crystal & space group & case & measured & theory & computed bandgap energy [eV] \\
\hline
Nb2W3Ta4 & P-3m1 & - & - & HSE12s & 0.00 \\
BaH4O2BrCl & Cm & - & - & AM05 & 5.15 \\
Sr2Ga3Al4Si & P-4m2 & - & - & HSE & 0.00 \\
Mg4CdS5 & I-4m2 & - & - & PBEsol+U & 2.55 \\
Ti3NbRu & R3m & - & - & MS0 & 0.00 \\
Mg3Ga2O6 & R3m & - & - & HSE & 4.21 \\
Cs3AgF4 & Immm & - & - & TPSS & 2.44 \\
SrTe & P63/mmc & +2.4% uniaxial strain along [11-20] & unstrained SrTe (Fm-3m): smallest direct gap = 3.6 eV (optical spectroscopy) & GW (G0W0@r²SCAN) & 3.14 \\